First-principles data

| crystal | space group | case | method | remark | ΔH_f [eV atom⁻¹] | experiment |
|---|---|---|---|---|---|---|
| tetragonal Pb₃CGe₂ | I4̄m2, no. 119 | - | PET-OMat-S (machine-learned potential) | - | 0.75 | - |
| cubic Sn₄Cu₃O₁₂ | Im3̄, no. 204 | - | r²SCAN+rVV10 | doubtful: it includes the strain energy of another functional's geometry | -1.48 | - |
| tetragonal SnGeSe₂ | P4/mmm, no. 123 | - | GGA-PBEsol | - | -0.31 | - |
| monoclinic W₂Nb₄C₃ | C2/m, no. 12 | - | LAK | doubtful: it includes the strain energy of another functional's geometry | -0.40 | - |
| trigonal RuPbPAs | P3m1, no. 156 | - | GGA-PBE | - | 0.08 | - |
| Hf2TiNb4N7 | Imm2 | - | WC | doubtful: it includes the strain energy of another functional's geometry | -1.72 | - |
| rhombohedral SnTiO₄ | R3̄m, no. 166 | - | MACE-MPA-0 (machine-learned potential) | - | -2.23 | - |
| ScCu2InO4 | P-3m1 | - | LDA | - | -2.01 | - |
| rhombohedral In₂Sc₂BN₅ | R3m, no. 160 | - | revPBE | doubtful: it includes the strain energy of another functional's geometry | -0.27 | - |
| PbBi2ZrO6 | Pmm2 | - | TPSS | doubtful: it includes the strain energy of another functional's geometry | -1.69 | - |
| hexagonal AuMg₃ | P6₃/mmc, no. 194 | - | r²SCAN | - | -0.42 | - |
| monoclinic NiFeBr₄ | C2/m, no. 12 | - | PET-OMat-S (machine-learned potential) | doubtful: it includes the strain energy of another functional's geometry | -0.53 | - |
| rhombohedral WCdMgGeO₆ | R3, no. 146 | - | GGA-PBEsol | - | -1.88 | - |
| tetragonal MoWPb₂O₈ | I4̄, no. 82 | - | optB88-vdW | doubtful: it includes the strain energy of another functional's geometry | -2.16 | - |
| orthorhombic auric oxide | Fdd2, no. 43 | - | r²SCAN | doubtful | -0.17 | formation enthalpy = -13 kJ/mol, or -0.0269 eV/atom |
| Cd3Be3S5Te | P3m1 | - | GGA-PBEsol | - | -0.60 | - |
| cubic PbSnBa₂O₆ | Fm3̄m, no. 225 | - | WC | doubtful: it includes the strain energy of another functional's geometry | -2.02 | - |
| Sc2InN3 | P-3m1 | - | GGA-PBEsol | - | -1.33 | - |
| TlInSSe | P4/mmm | - | PET-OMAD-S (machine-learned potential) | - | -0.34 | - |
| CdSnO2 | Imma | - | PBE+D3(BJ) | - | -1.04 | - |
| SnHfTe₄ | - | free-standing 2D crystal | PET-OMAD-S (machine-learned potential) | - | -0.41 | - |
| hexagonal platinum silicide | P6₃/mmc, no. 194 | - | GGA-PBE | doubtful: it includes the strain energy of another functional's geometry | -0.54 | PtSi (Pnma): formation enthalpy = -120 kJ/mol (298.15 K) |
| orthorhombic WMoO₅ | Pmc2₁, no. 26 | - | r²SCAN | doubtful: it includes the strain energy of another functional's geometry | -2.01 | - |
| MoSnS4 | Cmmm | - | GGA-PBE | doubtful: it includes the strain energy of another functional's geometry | -0.27 | - |